First-principles data

Formula	Space group	Case	Theory	Remark	Bulk modulus [GPa]	expt.
MoNbScV	#6	-	PET-OMAD-S (machine-learned potential)	-	135	-
Cu$_{2}$GaInO$_{4}$	#10	-	MACE-MPA-0 (machine-learned potential)	-	129	-
spinel Sn3N4	Fd-3m	-	DFT (PBE)	-	136	bulk modulus = 149 GPa (γ, spinel, equation of state)
CdMgO$_{3}$Zn	#164	ordering with P$\bar{3}$m1 symmetry, 33% of pairs unlike	DFT (PBEsol)	-	161	-
CdMnAsCl	R3m	-	PET-OMat-S (machine-learned potential)	not the ground state	32	-
L12 Cu$_{3}$Pd	-	-	DFT (PBEsol)	-	176	-
Ga2Al2N3Sb	Pm	-	MACE-MPA-0 (machine-learned potential)	-	67	-
CdO$_{3}$Pb	#155	-	SevenNet-l3i5 (machine-learned potential)	-	113	-
zinc-blende GaP	F-43m	-	DFT (PBE)	-	79	bulk modulus = 88.8 GPa
PdNiSi4	R-3m	-	DFT (PBE)	-	133	-
MnZn	#221	-	DFT-LDA	-	167	-
NaSb	#123	in the NaPb lattice	DFT (PBEsol)	-	25	-
B$_{4}$VW	#187	-	PET-OMat-S (machine-learned potential)	-	291	-
Cd$_{2}$Mg$_{2}$SeTe$_{3}$	#42	-	PET-OMAD-S+D3(BJ) (machine-learned potential)	-	43	-
wurtzite AlP	P63mc	-	MACE-MPA-0 (machine-learned potential)	-	92	AlP (F-43m): bulk modulus = 95 GPa
Al$_{3}$As$_{2}$P	#156	-	RPBE	-	68	-
HfO$_{8}$Ta$_{3}$	#47	-	SevenNet-l3i5 (machine-learned potential)	-	242	-
PPbSeY	#123	-	MACE-MPA-0 (machine-learned potential)	-	63	-
Hg$_{5}$STe$_{4}$	#139	-	PET-MAD-S 1.6 (machine-learned potential)	-	50	-
Cd$_{3}$HgS$_{3}$Se	#156	-	SevenNet-0 (machine-learned potential)	-	48	-
Fe$_{2}$Ni$_{3}$Pt$_{3}$	#115	-	MACE-MPA-0 (machine-learned potential)	-	217	-
Hf$_{2}$N$_{2}$O	#139	-	PET-OMat-S+D3(BJ) (machine-learned potential)	-	165	-
InTe	#160	-	DFT-LDA	-	27	InTe (I4/mcm): bulk modulus = 28.7 GPa (high-pressure diffraction)
CdS$_{2}$Zn	#115	-	Stillinger-Weber (force field)	-	74	-
antiperovskite Ca3BiN	Pm-3m, no. 221	same cell size and shape as Ca3AuN	SevenNet-l3i5 (machine-learned potential)	-	67	-
rock-salt KBr	Fm-3m	-	r2SCAN meta-GGA	-	16	bulk modulus = 15.39 GPa (NaCl structure, 298 K, from single-crystal elastic constants)
delta-NTi	-	-	r2SCAN meta-GGA	-	300	bulk modulus = 318 GPa (rock-salt)
SrLaAuSi3	Amm2	-	PET-MAD-S 1.6 (machine-learned potential)	-	70	-
Br$_{5}$CsPbSn	#69	-	MACE-MPA-0 (machine-learned potential)	-	10	-
cubic CsSrBr3	Pm-3m	-	DFT (PBEsol)	-	19	-
Ge$_{2}$PdSi$_{2}$Ti$_{3}$	#6	-	MACE-MPA-0 (machine-learned potential)	-	104	-
B$_{4}$CoFe$_{3}$	#7	-	PET-OMat-S (machine-learned potential)	-	253	-